Calculated properties

Q: What does PBEsol give for the (100) facet of tetragonal AgCu₂AuSn₂ in No. 107 (4.1 Å film)?
A: The average nearest-neighbour interatomic distance is 2.566 Å, the separation of the film's two opposite outermost atomic planes is 3.960 Å and the minimum interatomic distance is 2.486 Å.

Task: estimate the PBEsol result for a neutral Pt-on-In antisite in PtInAl in I-4m2 (under +3.6% of biaxial strain in the (001) plane, 24-atom cell, from the pure elements) (remark: doubtful).
Answer: E_form 0.67 eV

Q: What does MACE-MPA-0 (machine-learned potential) give for neutral interstitial S in trigonal HfSSe in No. 156 (27-atom cell, from the pure elements) (remark: doubtful: it includes the strain energy of another functional's geometry)?
A: The E_form is 1.98 eV.

Q: What does LDA give for the (100) facet of ferroelectric orthorhombic ZrO₂ (5.2 Å film)?
A: The valence band maximum below the vacuum level is 7.67 eV.

Q: What does PBE+D3(BJ) give for monoclinic MgCdCl₄ in No. 12?
A: The reciprocal of the direction-averaged inverse hole effective mass is 1.459 mₑ, the Hill shear modulus is 12.12 GPa and the E_Hill is 30.98 GPa.

Q: What does rev-vdW-DF2 give for orthorhombic GeSe?
A: The calculated minimum direct band gap is 0.879 eV.
In the lab, it shows a smallest direct gap of 1.15 eV (single crystal, room-temperature absorption).

Q: What does r2SCAN give for the (101̄0) facet of trigonal PdCo₂Si₆ in No. 164 (6.5 Å film)?
A: The average nearest-neighbour interatomic distance is 2.281 Å, the separation of the film's two opposite outermost atomic planes is 5.495 Å and the minimum interatomic distance is 2.217 Å.

Task: estimate the PBEsol result for triclinic Mg₄SnGeSi₂N₈ in No. 1.
Answer: D_calc 4.049 g cm⁻³, average nearest-neighbour interatomic distance 1.856 Å, lattice parameter along the a axis 5.161 Å, b-axis length 5.494 Å, unit-cell edge length c 6.607 Å and average distance from Ge to its 4 nearest neighbors 1.879 Å

Task: estimate the LDA result for a 2D sheet of rhombohedral Bi₂Te₃ in No. 166 (1 layer).
Answer: valence band maximum below the vacuum level 5.50 eV
In the lab, Bi2Te3 (R-3m) shows an ionisation energy of 5.3 eV (photoemission threshold).

Q: What does PBEsol give for the (112̄0) facet of trigonal ZrNbCN in No. 156 (7.8 Å film)?
A: The work function is 3.66 eV.

Task: estimate the r2SCAN result for a substitutional O impurity at the N site (site 2 of 2) in monoclinic Ta₅NbN₃ in No. 8 (1 in 9).
Answer: N(E) within ~0.4 eV of EF 0.387 states/eV per atom

Q: What does MS2 give for a substitutional Ni impurity at the Ga site (site 3 of 3) in rhombohedral InGa₅N₆ in No. 146 (1 in 10) (remark: doubtful: it includes the strain energy of another functional's geometry)?
A: The substitutional energy is 2.65 eV.